Crystal, Symmetry, System, expt., Theory, Remark, Result
orthorhombic ordered Sr0.5Ca0.5TiO3, "Cmcm, orthorhombic", -, -, DFT-PBE, doubtful, m_e* 0.69 m₀
rock-salt AlP, "Fm-3m, cubic", -, -, LAK, -, atomic volume 16.0 Å^3/atom
SrMn2BiO6, I4mm, -3.6% uniaxial strain along [100], -, DFT-HSE06, -, largest single-site spin moment (m_max) 3.470 μB
Pb, Fm-3m, -, "shear modulus = 5.4 GPa (approximate), Young's modulus = 16 GPa (fcc, 298 K), C11 = 46.6 GPa (fcc, 298 K), C12 = 42.3 GPa (at room temperature, on a single crystal)", DFT (LDA), -, electronic density of states near the Fermi level (within about 0.2 eV) 0.476 states/eV per atom; Fermi-surface average of v_F 14.78 10⁵ m/s; Voigt–Reuss–Hill shear modulus 9.38 GPa; isotropic Young's modulus in the Voigt–Reuss–Hill (VRH) scheme 26.40 GPa; elastic stiffness constant C11 52.96 GPa; elastic stiffness constant C12 44.86 GPa
cubic C3Ge5, "P-43m, cubic", -, -, DFT-r2SCAN, -, atomic volume 14.4 Å^3/atom
cubic LaN, "Fm-3m, cubic", on the lattice of LaO, "LaN (Fm-3m): bulk modulus = 135.5 GPa (powder, high-pressure XRD)", DFT-PBEsol, -, B_0 175 GPa
ScGaIn2O6, R3, +3.6% shear strain between [11-20] and [0001], -, DFT-PBE, doubtful, hole effective mass (harmonic mean over directions) 2.019 m₀
tetragonal Co2NiTi, "P4/mmm, tetragonal", +0.8% biaxial strain in the (100) plane, -, DFT-PBEsol, -, unit cell dimension c 3.567 Å; density 8.306 g cm⁻³; average nearest-neighbor distance 2.504 Å; shortest Co nearest-neighbour distance 2.504 Å; maximum distance from Co to its first-shell neighbors 2.526 Å; strain perpendicular to the (100) plane -0.902 %
trigonal ordered In0.5Ga0.25Al0.25N, "P3m1, trigonal", P3m1 order with 40% unlike pairs, -, DFT-PBEsol, -, unit cell dimension a 3.331 Å; unit cell dimension c 10.95 Å; density 6.036 g cm⁻³; average nearest-neighbor distance 1.973 Å
spinel MgO4Rh2, -, -, -, DFT-PBE, -, formation energy -1.39 eV atom⁻¹
monoclinic ordered IrNiSi0.5Ge1.5, "Pm, monoclinic", -, -, DFT-PBEsol, "doubtful: the k-mesh, or the interpolation on it, may be too coarse", electronic density of states near the Fermi level (within about 0.2 eV) 0.318 states/eV per atom
trigonal Al2GaIn3P6, "P3m1, trigonal", +2.25% shear strain between [11-20] and [0001], -, DFT (LDA), -, m_e* 0.13 m₀
orthorhombic Co2PtSi6, "Immm, orthorhombic", "-2.25% biaxial strain in the (100) plane, other dimensions held", -, DFT-PBEsol, -, electronic density of states near the Fermi level (within about 0.2 eV) 0.265 states/eV per atom; strain energy 18.61 meV atom⁻¹; mean in-plane stress σ_∥ (positive = tensile) -10.28 GPa
orthorhombic AlInN3Sc, "Imm2, orthorhombic", -0.5% uniaxial strain along [100], -, DFT-PBE, -, unit cell dimension a 3.111 Å; b lattice parameter 4.539 Å; unit cell dimension c 9.402 Å; density 5.722 g cm⁻³; average nearest-neighbor distance 2.135 Å; shortest Sc nearest-neighbour distance 2.150 Å
zinc-blende MgSe, "F-43m, cubic", -, -, DFT-PBEsol, -, atomic volume 26.1 Å^3/atom
orthorhombic ordered Hf0.25Ti0.75Si, "Pmn21, orthorhombic", -, -, PW91, -, atomic volume 15.6 Å^3/atom